Calculated properties

[revTPSS] Al2GaInN4 (P2221, orthorhombic): calculated width of the largest electronic gap close to E_F = 1.753 eV, calculated energy of the lowest unoccupied state relative to the highest occupied state = 1.753 eV
[PBE+D3(BJ)] wurtzite InAs, (10-10)-oriented surface, 14.9 Å film (remark: doubtful: it includes the strain energy of another functional's geometry): surface energy = 0.6 J/m2 [lab value: InAs (F-43m): surface energy = 0.43 J/m² (single crystal, (110) face, indentation)]
[PBE] InSb, (110) film, about 9 Å thick: electron affinity χ = 3.9 eV
[PBE] HfO2, (100) film, about 9 Å thick, with Zr for the outermost Hf: electron affinity χ = 2.0 eV
[PBE+D3(BJ)] Hf4SeS3Te4 (P3m1, trigonal), 2D sheet, 1 layer: cleavage energy E_cl = 0.4 J/m2
[LDA] ZnLi, film with its surfaces parallel to the (111) planes, about 11 Å thick, with Cu for the outermost Li: electron work function = 4.6 eV
[PBEsol] Sn2AgAu (P-3m1, trigonal): density of states N(E) averaged over approximately E_F ± 0.2 eV = 0.345 states/eV per atom, mean magnitude of the group velocity on the Fermi surface = 10.91 10⁵ m/s
[HSEsol] Al3GaN4 (Cm, monoclinic): calculated width of the largest electronic gap close to E_F = 4.874 eV, calculated energy of the lowest unoccupied state relative to the highest occupied state = 4.874 eV [lab value: Al0.75Ga0.25N (alloy, wurtzite, P63mc): band gap = 5.25 eV (film, 300 K, deep-UV photoluminescence)]
[PBE] SiGe7 (Amm2, orthorhombic), Al replacing Ge (site 2 of 5), 1 in 28: energy of substitution = 0.3 eV
[r²SCAN] AlIn5P2As4 (Pm, monoclinic), Te replacing As (site 2 of 4), 1 in 8: a = 7.415 angstrom, unit-cell edge length b = 4.248 angstrom, c = 10.43 angstrom, avg. dopant–NN distance (4 neighbors) = 2.861 angstrom, change in average atomic volume = 3.248 %
[WC] KRb3Pd6Te8 (C2): electron effective mass m* = 0.57 mₑ
[PBE] Al3GaIn2P6 (Cm, monoclinic): V/N = 23 Å3/atom
[WC] AlAg (R-3m, rhombohedral), (11-20)-oriented surface, 7.3 Å film: electron work function = 4.3 eV
[r²SCAN] Pt4SSe6Te (P3m1, trigonal), As replacing Se (site 3 of 6), 1 in 24 (remark: doubtful: it includes the strain energy of another functional's geometry): energy of substitution = 0.1 eV
[rev-vdW-DF2] ZrHfCl8 (P2, monoclinic) (remark: doubtful): electron effective mass m* = 5.83 mₑ
[HSE06@PBE] HfSnGe2O8 (I-4): calculated electronic band gap = 4.2 eV
[revTPSS] Ga6N5P (P3m1), Ge substituting for N (site 2 of 5), 1 in 15: density of states N(E) averaged over approximately E_F ± 0.4 eV = 0.100 states/eV per atom
[PBE] tetragonal TiBaO3 (P4mm, tetragonal), neutral antisite Ti on the Ba sublattice, 40-atom cell, from the pure elements: E_f = 2.3 eV
[r2SCAN+D3(BJ)] In2S3 (R-3m, rhombohedral), 2D sheet, 3 layers: average nearest-neighbor distance = 2.572 angstrom, out-of-plane distance between the outermost atoms = 23.96 angstrom, average layer spacing d_avg = 8.975 angstrom
[PBE+D3] B1 ZnO, (110)-oriented surface, 7.7 Å film (remark: doubtful: it includes the strain energy of another functional's geometry): surface energy = 1.8 J/m2
[PBEsol] MoP, film with its surfaces parallel to the (11-20) planes, about 10 Å thick: calculated electronic band gap = 0.0 eV
[r2SCAN+D3(BJ)] NbTiGe4 (Amm2, orthorhombic), neutral Nb vacancy defect, 30-atom cell: density of states N(E) averaged over approximately E_F ± 0.4 eV = 0.365 states/eV per atom
[PBE] RuO2 (P42/mnm, tetragonal), (001)-oriented surface, 7.7 Å film (remark: doubtful: it includes the strain energy of another functional's geometry): surface energy = 1.8 J/m2
[LDA] TiMoS3Te (P3m1, trigonal) (remark: doubtful): density of states N(E) averaged over approximately E_F ± 0.4 eV = 0.490 states/eV per atom, near-E_F spin polarization = 3.74 %
[PBE+D3] Al3In2P3Sb2 (Cm) (remark: doubtful: it includes the strain energy of another functional's geometry): formation energy per atom = -0.3 eV/atom
[PBE+D3(BJ)] BiSbSeTe2 (C2/m, monoclinic): a = 19.82 angstrom, unit-cell edge length b = 4.244 angstrom, c = 7.366 angstrom, crystallographic density D_x = 7.181 g/cm^3, average nearest-neighbor distance = 3.003 angstrom, cell angle beta (conventional cell) = 97.06 °
[PBEsol] L12-ordered Au3Ag: V/N = 17 Å3/atom
[SevenNet-l3i5 (machine-learned potential)] B20 NiSi (P213), neutral Si vacancy, 32-atom cell, Ni-rich: E_f = -1.4 eV
[PBEsol] CuPt-ordered Ga2PAs, (11-20)-oriented surface, 5.9 Å film: electron affinity χ = 5.0 eV
[WC] RbCsH2 (R-3m, rhombohedral), neutral antisite Rb on the Cs sublattice, 28-atom cell: calculated width of the largest electronic gap close to E_F = 2.461 eV, calculated energy of the lowest unoccupied state relative to the highest occupied state = 2.461 eV
[PBE+D3] CuSe (P4/nmm, tetragonal), 2D sheet, 3 layers: electron work function = 5.3 eV
[PBE] PdSe (P-3m1, trigonal), Au replacing Pd, 1 in 18: a = 3.895 angstrom, c = 5.752 angstrom, avg. dopant–NN distance (8 neighbors) = 2.773 angstrom, change in average atomic volume = 0.848 %